crystal; space group; case; functional; result; expt.
Hg2SeTe; P3m1; on the lattice of Cd2SeTe; PET-OMat-S (machine-learned potential); "shear modulus (Hill average) 12.64 GPa; Young's modulus (Hill average) 34.39 GPa; elastic constant C11 59.39 GPa; elastic constant C12 35.84 GPa; elastic constant C13 27.55 GPa; elastic constant C33 68.39 GPa"; -
Zn7S4Se3; R3m; -1.2% biaxial strain in the (0001) plane; DFT (PBEsol); calculated band gap 1.3 eV; -
rutile WO2; P42/mnm; -; r2SCAN meta-GGA; "density 10.77 g/cm³; mean distance to the nearest neighbour 1.971 Å; lattice constant a 4.978 Å; lattice constant c 2.687 Å; mean distance from the W site to its 6 nearest neighbours 2.024 Å"; WO2 (monoclinic, P21/c): density 10.8 g/cm³ (298 K)
NbAl; P-6m2; -; rSCAN; "density of states within about 0.2 eV of the Fermi level 0.577 states/eV per atom; mean Fermi velocity 5.289 10⁵ m/s"; -
GaIn3N4; Pm; -1% biaxial strain in the (001) plane; DFT (PBE); "lattice constant a 5.601 Å; lattice constant b 3.449 Å; lattice constant c 6.114 Å; density 6.611 g/cm³; mean distance to the nearest neighbour 2.067 Å; shortest distance from N to its first shell of neighbours 1.960 Å"; -
Pt2ZnAg; P4/mmm; -1% biaxial strain in the (001) plane; DFT (PBEsol); mean in-plane stress, positive in tension -2.011 GPa; -
indium monotelluride; P63/mmc; -; DFT-LDA; volume 34 Å³/atom; InTe (Fm-3m): volume 29.22 Å³/atom (diffraction)
ZrAl3; I4/mmm; on the lattice of TiAl3; DFT (PBE); "density of states within about 0.2 eV of the Fermi level 0.338 states/eV per atom; mean Fermi velocity 5.835 10⁵ m/s"; -
germanium selenide; Fm-3m; on the lattice of SnSe; DFT (PBE); "shear modulus (Hill average) 26.06 GPa; Young's modulus (Hill average) 56.06 GPa; elastic constant C11 57.72 GPa; elastic constant C12 4.16 GPa; elastic constant C44 25.60 GPa"; -
Si2ZrO6; Immm; -; DFT (PBEsol); volume 10 Å³/atom; -
TiMo3CN3; P3m1; -; DFT (PBEsol); lowest optical phonon at the zone centre (negative if imaginary) 139.2 cm⁻¹; -
InGaAsP; Cm; -2% biaxial strain in the (010) plane; DFT (PBEsol); "longest distance from Ga to its first shell of neighbours 2.489 Å; strain normal to the (010) plane 1.433 %"; -
Mn3CoCu2Al6; P4/mmm; -; SevenNet-0 (machine-learned potential); lowest optical phonon at the zone centre (negative if imaginary) 62.19 cm⁻¹; -
RhIrAl2; P4/mmm; -; r2SCAN meta-GGA; "density 10.89 g/cm³; mean distance to the nearest neighbour 2.581 Å; lattice constant a 2.984 Å; lattice constant c 5.978 Å; mean distance from the Ir site to its 8 nearest neighbours 2.596 Å"; -
WSSe; Cm; -1.5% uniaxial strain along [010]; PBE+D3(BJ); mean electron effective mass 0.49 m_e; -
HgInO2; R-3m; -; PET-OMat-S (machine-learned potential); volume 17 Å³/atom; -